Calculated properties

* Co2FeSi (Pm-3m): r²SCAN (remark: doubtful: it includes the strain energy of another functional's geometry) formation energy -0.32 eV/atom [measured: Co2FeSi (Fm-3m): formation enthalpy -154 kJ/mol (powder, 298 K, high-temperature direct synthesis calorimetry)]
* ZrS (F-43m): HSE formation energy -1.02 eV/atom
* Ti2Ag2CoCuAl2 (#115): DFT-LDA formation energy -0.24 eV/atom
* ZnNbF6 (#225): GGA-PBEsol formation energy -2.67 eV/atom
* Y2ScAlN4 (#47): PET-MAD-S 1.6 (machine-learned potential) formation energy -1.64 eV/atom
* Cd5PbS5Te (#156): MACE-MPA-0 (machine-learned potential) formation energy -0.54 eV/atom
* Co8Ag (#139): GGA-PBEsol formation energy 0.24 eV/atom
* CaTiN2 (#122): RPA@r2SCAN (remark: doubtful: it includes the strain energy of another functional's geometry) formation energy -1.34 eV/atom